DFT results

## LaScO3 [P6_3/mmc, #194]
PBEsol results
ε(0): 19.8
lab value: LaScO3 (Pnma): static permittivity = 30 (298 K)

## CdS [P6_3mc, #186]
PBE results
remark: doubtful
ε(0): 10.3
lab value: CdS (hexagonal, P63mc): static permittivity = 8.9 (single crystal)

## Li8PbO6 [R-3, #148], +4.5% shear strain between [1-100] and [0001]
PBEsol results
ε(0): 12.4

## LiHF2 [R-3m, #166]
PBEsol results
ε(0): 7.3

## ordered Mg0.5Zn0.5O [P-4m2, #115], -3% biaxial strain in the (001) plane, other dimensions held
LDA results
ε(0): 6.4

## Si2CO6 [C2, #5]
LDA results
ε(0): 5.6

## ordered Ge0.5Si0.5O2 [Cmmm, #65]
PBEsol results
ε(0): 12.2

## SrCdF4 [P4/mmm, #123]
PBEsol results
ε(0): 8.5

## CdMg3F8 [C2/m]
PBEsol results
ε(0): 6.3

## 2H-SnS2 [P-3m1], +3% biaxial strain in the (0001) plane, other dimensions held
PBE+D3(BJ) results
remark: doubtful
ε(0): 16.3
lab value: unstrained SnS2 (P-3m1): static permittivity = 17.8 (in the basal plane, infrared reflectivity)

## h-ScN [P6_3/mmc, #194]
PBE results
remark: doubtful
ε(0): 34.9
lab value: ScN (Fm-3m): static permittivity = 29.5 (film, spectroscopic ellipsometry)

## Ca2NH [P-3m1, #164], -3% uniaxial strain along [0001]
PBEsol results
ε(0): 15.9

## YScInN3 [P3m1, #156]
PBEsol results
ε(0): 45.8

## Rb2PtS2 [Immm], -3.6% uniaxial strain along [100]
PBE results
ε(0): 9.3

## TiGeO4 [Cmmm, #65]
PBE results
remark: doubtful
ε(0): 151.7

## Y2O2Se [P-3m1, #164]
PBEsol results
ε(0): 14.0